{"compound": "ZrPtSn", "space_group": "F-43m", "method": "r²SCAN", "computed minimum direct band gap [eV]": 1.894}
{"compound": "digallium triselenide", "space_group": "Imm2", "system": "cell parameters taken from Ga2S3", "method": "HSE03", "computed minimum direct band gap [eV]": 1.708, "experimental value": "unstrained Ga2Se3 (α, sphalerite, F-43m): smallest direct gap 2.1 eV"}
{"compound": "Sb2SSeTe", "space_group": "P21/m", "method": "GW (G0W0 from r2SCAN)", "computed minimum direct band gap [eV]": 0.575}
{"compound": "In2GaP2Sb", "space_group": "I-4m2", "system": "at 0.5 GPa", "method": "HSEsol", "computed minimum direct band gap [eV]": 0.722}
{"compound": "chalcopyrite silver aluminum disulfide", "space_group": "I-42d", "method": "HSE06", "computed minimum direct band gap [eV]": 3.183, "experimental value": "band gap 3.13 eV (single crystal, room-temperature gap)"}
{"compound": "Mg2Zn3STe4", "space_group": "R3m", "system": "+0.5% (11-20) biaxial strain", "method": "CAM-B3LYP", "computed minimum direct band gap [eV]": 4.534}
{"compound": "CsScTe2", "space_group": "P63/mmc", "method": "HSEsol", "computed minimum direct band gap [eV]": 2.135, "hole effective mass (harmonic mean over directions) [mₑ]": 0.350, "G_Hill [GPa]": 19.73, "E_Hill [GPa]": 49.49, "elastic tensor component C11 [GPa]": 55.33, "elastic tensor component C12 [GPa]": 20.88}
{"compound": "In2PAs", "space_group": "P3m1", "method": "GGA-PBEsol", "remark": "doubtful: the gap is so narrow that the bands may be crossed or inverted", "computed minimum direct band gap [eV]": 0.043}
{"compound": "InAl2N3", "space_group": "P-3m1", "system": "at 6 GPa", "method": "LAK", "computed minimum direct band gap [eV]": 4.040}
{"compound": "CdAg2SnTe4", "space_group": "I-42m", "system": "cell parameters taken from CuAg2SnTe4", "method": "r2SCAN+rVV10", "computed minimum direct band gap [eV]": 0.293}
{"compound": "Cd3SSe2", "space_group": "Imm2", "method": "HSE06", "computed minimum direct band gap [eV]": 1.674}
{"compound": "scandium dioxide", "space_group": "C2/m", "system": "ε_[100] = +1.5%, uniaxial", "method": "HSE06", "computed minimum direct band gap [eV]": 5.417, "strain energy [meV per atom]": 1.864, "uniaxial normal stress (compression negative) [GPa]": 3.827}
{"compound": "Ga2IClBr4", "space_group": "P1", "method": "GW (G0W0 from PBE)", "computed minimum direct band gap [eV]": 3.765}
{"compound": "gallium antimonate", "space_group": "F-43m", "method": "HSE06", "computed minimum direct band gap [eV]": 3.929, "G_Hill [GPa]": 21.62, "E_Hill [GPa]": 60.26, "elastic tensor component C11 [GPa]": 108.3, "elastic tensor component C12 [GPa]": 87.13, "elastic tensor component C44 [GPa]": 34.72}
{"compound": "AlB2P2As", "space_group": "I-4m2", "system": "+2% (001) biaxial strain", "method": "r2SCAN-L", "computed minimum direct band gap [eV]": 0.897}
{"compound": "Sb2S2Te", "space_group": "R3m", "method": "PBE0", "computed minimum direct band gap [eV]": 1.483}
{"compound": "ReO3-type CaHfF6", "method": "HSE06", "computed minimum direct band gap [eV]": 9.525}
{"compound": "Sr2Nb2O7", "space_group": "C2/m", "method": "HSE06", "computed minimum direct band gap [eV]": 5.821, "experimental value": "Sr2Nb2O7 (layered perovskite, Cmc21): band gap 4.0 eV"}
{"compound": "bismuth oxyselenide", "space_group": "I4/mmm", "method": "DD-r2SCANH", "computed minimum direct band gap [eV]": 2.276}
{"compound": "Sr2TaNbO7", "space_group": "Cm", "system": "-1.5% (001) biaxial strain", "method": "GGA-PBEsol", "computed minimum direct band gap [eV]": 4.315}
{"compound": "LiBiW2O8", "space_group": "I-4", "method": "GGA-PBEsol", "computed minimum direct band gap [eV]": 3.373}
{"compound": "In3NO3", "space_group": "R-3m", "method": "EV93", "computed minimum direct band gap [eV]": 0.515}
{"compound": "ScSeH", "space_group": "P-6m2", "system": "on the lattice of ScSH", "method": "PBE0", "computed minimum direct band gap [eV]": 1.975}
{"compound": "BaCa2SeO6", "space_group": "R-3", "method": "PBE0", "computed minimum direct band gap [eV]": 5.741}
{"compound": "Cs2PtS2", "space_group": "Immm", "method": "HSE06", "computed minimum direct band gap [eV]": 2.676, "hole effective mass (harmonic mean over directions) [mₑ]": 1.067, "G_Hill [GPa]": 16.56, "E_Hill [GPa]": 42.74, "ν_H": 0.291, "longitudinal acoustic velocity (polycrystalline average) [km s⁻¹]": 3.071}
{"compound": "mercury(I) bromide", "space_group": "I4/mmm", "method": "M06-SX", "computed minimum direct band gap [eV]": 3.853}
{"compound": "CuHg2ScSe4", "space_group": "I-4", "method": "GW (G0W0 from r2SCAN)", "computed minimum direct band gap [eV]": 1.026}
{"compound": "scandium tantalate", "space_group": "P2/c", "system": "cell parameters taken from ScBiO4", "method": "HSE06", "computed minimum direct band gap [eV]": 5.376}
{"compound": "MgO2", "space_group": "Pa-3", "system": "-4.5% biaxial strain in the (001) plane, other dimensions held", "method": "HISS", "computed minimum direct band gap [eV]": 8.505, "strain energy [meV per atom]": 48.47, "half-trace of the in-plane stress tensor (compression negative) [GPa]": -20.70, "experimental value": "MgO2 (Pa-3): optical gap 4.41 eV (nanostructure, UV-Vis absorption)"}
{"compound": "In4Al2PSb5", "space_group": "P3m1", "method": "PBE0", "remark": "doubtful: the run may have ended in a false, metastable or unconverged electronic or spin state", "computed minimum direct band gap [eV]": 0.318}
{"compound": "Mg8SeSTe6", "space_group": "Pm", "system": "ε_[010] = -1%, uniaxial", "method": "GGA-PBEsol", "computed minimum direct band gap [eV]": 2.310}
{"compound": "NaAuCdSiS2Se2", "space_group": "P1", "method": "TASK", "computed minimum direct band gap [eV]": 3.121}